| formula | symmetry | system | method | remark | result | lab value |
|---|---|---|---|---|---|---|
| Hf2ZrTiSi4 | Pm | -1.6% biaxial strain in the (010) plane | r2SCAN | - | density of states within about 0.2 eV of the Fermi level 0.217 states/eV per atom; energy relative to the unstrained cell 8.294 meV/atom; mean in-plane stress, positive in tension -5.137 GPa | - |
| MgO₄Sn₃ | No. 25 | - | r²SCAN+D3(BJ) | - | formation energy -1.66 eV/atom | - |
| O₅Ta₂ | No. 139 | at a pressure of 5 GPa | PBEsol | - | volume 18.1 Å³/atom | O5Ta2 (Pmmm) at ambient pressure: volume = 12.73 Å³/atom (diffraction) |
| Bi₂CuMgSr | No. 156 | - | PBE | without LO-TO splitting | highest zone-center phonon frequency 247 cm-1 | - |
| HfIn₂O₆Zn | No. 187 | - | SevenNet-l3i5 (machine-learned potential) | - | elastic constant C44 54.42 GPa | - |
| ordered Ba₁.₅Sr₀.₅ZrNbO₆ | No. 107 | uniaxial strain ε = -0.5% along [001] | r2SCAN | - | density of states within about 0.4 eV of the Fermi level 0.199 states/eV per atom | - |
| GeSb2SeTe3 | Cm | -1% biaxial strain in the (010) plane | rev-vdW-DF2 | - | lattice constant a 27.01 Å; lattice constant b 4.241 Å; lattice constant c 7.223 Å; density 6.266 g/cm³; mean distance to the nearest neighbour 2.898 Å; shortest distance from Te to its first shell of neighbours 2.850 Å | - |
| N₄Sn₃ | No. 220 | - | HSE06@PBE | - | theoretical smallest direct gap 0.622 eV | N4Sn3 (γ, spinel, Fd-3m): band gap = 1.6 eV (direct, approximate) |
| Co₃Cu | No. 187 | shear strain of +1.12% between the [11̄00] and [0001] directions | PBEsol | - | density of states within about 0.2 eV of the Fermi level 1.032 states/eV per atom; mean Fermi velocity 2.754 10⁵ m/s; spin polarisation near the Fermi level -67.09 %; largest spin moment on one atom 1.654 μB; energy relative to the unstrained cell 0.295 meV/atom; shear stress 0.788 GPa | - |
| AuCo₃ | No. 221 | - | PBEsol | - | theoretical band gap 0.00 eV | - |
| ordered SrZr₀.₅Ti₀.₅O₃ | No. 225 | - | PBEsol | - | lowest optical phonon at the zone centre (negative if imaginary) -146.5 cm⁻¹ | - |
| ordered Hg₀.₅Cd₀.₅Se₀.₅Te₀.₅ | No. 25 | (010) plane strained biaxially by -4.5%, remaining dimensions unchanged | PBEsol | - | theoretical band gap 0.00 eV | - |
| Fe₃Se₄ | No. 12 | - | MACE-MPA-0 (machine-learned potential) | - | formation energy -0.22 eV/atom | formation enthalpy = -212.2 kJ/mol, or -0.3142 eV/atom |
| ordered Cs₀.₅Rb₀.₅CdF₃ | No. 225 | uniaxial strain ε = -1% along [111] | PW91 | - | volume 18.4 Å³/atom | - |
| ordered Ge₀.₂₅Si₀.₇₅O₂ | No. 81 | +0.5% biaxial strain parallel to (001) | rigid-ion Morse (force field) | doubtful | energy relative to the unstrained cell 0.325 meV/atom; mean in-plane stress, positive in tension 0.577 GPa | - |
| Ga4AlAs5 | I-4m2 | on the lattice of Ga4AlP5 | LDA | - | hole mass (harmonic mean over directions) 0.168 m_e | - |
| Cd₃In₂O₈Sn | No. 8 | (010) plane strained biaxially by +1.6%, remaining dimensions unchanged | SevenNet-l3i5+D3(BJ) (machine-learned potential) | - | energy relative to the unstrained cell 5.346 meV/atom; mean in-plane stress, positive in tension 3.428 GPa | - |
| MoS₈VW₂ | No. 156 | keeping the TaW₂MoS₈ lattice | PBE+D3(BJ) | - | net magnetic moment 0.07 μB/atom | - |
| InLiO | No. 123 | - | r2SCAN | - | volume 13.4 Å³/atom | - |
| Cu2SnS3 | Cc | - | PET-OMAD-S (machine-learned potential) | - | formation energy -0.37 eV/atom | formation enthalpy = -264 kJ/mol (from its formation enthalpy from sulphides) |
| GeI₆Zn | - | nanosheet | PBE | without LO-TO splitting | highest zone-center phonon frequency 190 cm-1 | - |
| Co₂NiPdPt₂ | No. 12 | - | MACE-MPA-0 (machine-learned potential) | - | volume 13.4 Å³/atom | - |
| hexagonal GaP | - | shear strain of +2.4% between the [112̄0] and [0001] directions | GFN1-xTB (tight binding) | - | energy relative to the unstrained cell 1.283 meV/atom; shear stress 0.767 GPa | - |
| ordered In₀.₆Ga₀.₂Al₀.₂N | No. 160 | - | MACE-MPA-0+D3(BJ) (machine-learned potential) | - | shear modulus (Hill average) 52.43 GPa; Young's modulus (Hill average) 138.3 GPa; elastic constant C11 206.4 GPa; elastic constant C12 83.63 GPa; elastic constant C13 75.16 GPa; elastic constant C33 271.1 GPa | - |
| Y3Ga2Al3N8 | P3m1 | - | HSE06@PBE | - | theoretical band gap 2.55 eV | - |
| ordered In₀.₈Al₀.₂P₀.₂As₀.₈ | No. 8 | - | PBEsol | - | formation energy -0.24 eV/atom | - |
| O₆Si₂Ti | No. 21 | (001) plane strained biaxially by +1.5%, remaining dimensions unchanged | rigid-ion Morse (force field) | - | energy relative to the unstrained cell 5.251 meV/atom; mean in-plane stress, positive in tension 3.526 GPa | - |
| Ge₃O₈Zr | No. 21 | -0.5% biaxial strain parallel to (001) | PET-OMat-S (machine-learned potential) | - | energy relative to the unstrained cell 0.426 meV/atom; mean in-plane stress, positive in tension -1.139 GPa | - |
| Mn₂TlV | No. 225 | - | r2SCAN | doubtful | volume 16.7 Å³/atom | - |
| Ca2SSe | P-6m2 | - | PBE | - | volume 30.4 Å³/atom | - |
| Mg₂Si | No. 225 | - | r2SCAN | - | shear modulus (Hill average) 51.76 GPa; Young's modulus (Hill average) 120.2 GPa; elastic constant C11 129.5 GPa; elastic constant C12 23.86 GPa; elastic constant C44 51.05 GPa | shear modulus = 47.6 GPa (single crystal, isotropic average of measured single-crystal elastic constants), Young's modulus = 110 GPa (resonant ultrasound), C11 = 121 GPa (300 K), C12 = 22 GPa, C44 = 46.4 GPa (300 K) |
| Pb4SeTe3 | R-3m | -1.5% uniaxial strain along [11-20] | HSE06 | - | theoretical smallest direct gap 1.132 eV | - |